Calculated properties

[HSE06] Rb4Cd4O2Se3S (P1): volume = 27.3 Å³/atom
[PBEsol] Ti2MoP2 (P4/mbm): volume = 13.8 Å³/atom
[r2SCAN] CaPtGe (P213): volume = 22.5 Å³/atom; vs observed: CaPtGe (Pnma): volume = 19.59 Å³/atom (diffraction)
[r2SCAN] PdAuNiSn2 (P3m1): volume = 18.2 Å³/atom